First-principles data

According to revTPSS, rock-salt YbS has a rigidity modulus μ of the isotropic aggregate of 56.3 GPa, an isotropic modulus of elasticity E of 134 GPa, an effective isotropic Poisson ratio of 0.193, an elastic tensor component C11 of 198 GPa, an elastic tensor component C12 of 10.6 GPa and an elastic tensor component C13 of 10.6 GPa. According to r²SCAN+rVV10, NbCo3 in #186 has a volume of 12.4 Å³ per atom. When GdFe2 (Fd-3m) is measured, the saturation moment per atom is 1.2 μB (C15 Laves (MgCu2 type)). At the optB86b-vdW level, C15 GdFe2 in #227 shows a net spin moment of 3.47 μB per atom. At the r²SCAN+D3 level, BaEr2CuO5 in Pnma (remark: in its own antiferromagnetic order; 4f moments left out) shows a net spin moment of 0.00 μB per atom. In the lab, NaI (Fm-3m) shows a highest zone-centre phonon of 115 cm⁻¹ (film, far-infrared transmission). At the r²SCANh level, NaI in Fm-3m (remark: without LO-TO splitting) shows a top zone-centre optical mode of 115 1/cm. At the PBEsol level, RbPb2Cl5 in P21/c shows an a-axis length of 8.924 Å, a unit-cell parameter b of 7.919 Å and a c-axis length of 12.491 Å. Experiment gives UO2 (Fm-3m) a shear modulus of 83 GPa (uraninite, 298 K), a Young's modulus of 230 GPa (cubic, polycrystal, 293 K), a Poisson's ratio of 0.31 (fluorite, polycrystal, 298 K), a C11 of 396 GPa (cubic, single crystal, 298 K) and a C12 of 121 GPa (cubic, single crystal, 298 K). At the r²SCANh level, UO2 in Fm-3m shows a rigidity modulus μ of the isotropic aggregate of 89.9 GPa, an isotropic modulus of elasticity E of 236 GPa, an effective isotropic Poisson ratio of 0.313, an elastic tensor component C11 of 391 GPa, an elastic tensor component C12 of 120 GPa and an elastic tensor component C13 of 120 GPa. At the BEEF-vdW level, LaTi2Al20 in #227 shows a net spin moment of 0.00 μB per atom. When Ta (Im-3m) is measured, the C44 is 82.55 GPa (cubic, single crystal, 298 K). According to r²SCAN+rVV10, bcc Ta has an elastic tensor component C33 of 282 GPa, an elastic tensor component C44 of 79.2 GPa and an elastic tensor component C66 of 79.2 GPa. In experiments on Er2CdS4 (Fd-3m), the optical gap is 1.8 eV (spinel, approximate, optical absorption). At the r²SCAN with independent particles and HSE06's gap, where absorption reaches 1 per μm level, Er2CdS4 spinel (on the r2SCAN structure) (remark: 4f levels left out) shows a computed optical (excitonic) gap of 2.40 eV. In experiments on CuB2O4 (I-42d), the volume is 8.90 Å³/atom (diffraction). According to B3LYP, copper metaborate CuB2O4 has a volume of 9.0 Å³ per atom. According to rev-vdW-DF2, LiEuPSe4 in #40 has a formation energy of -0.90 eV/atom. In experiments on CsBiGeS4 (P21/c), the volume is 28.72 Å³/atom (153 K, diffraction). According to RPBE, CsBiGeS4 in #14 has a volume of 35.2 Å³ per atom. At the revPBE+D3 level, LiCrGe2O6 in P21/c shows a rigidity modulus μ of the isotropic aggregate of 57.5 GPa, an isotropic modulus of elasticity E of 146 GPa, an effective isotropic Poisson ratio of 0.269, an elastic tensor component C11 of 192 GPa, an elastic tensor component C12 of 80.6 GPa and an elastic tensor component C13 of 68.8 GPa. According to rev-vdW-DF2, CuHg(SeO3)2 in #14 (remark: in its own antiferromagnetic order) has a net spin moment of 0.00 μB per atom. In the lab, Ba2CoWO6 (Fm-3m) shows a volume of 13.30 Å³/atom (diffraction). At the HSEsol level, Ba2CoWO6 in #225 shows a volume of 12.9 Å³ per atom.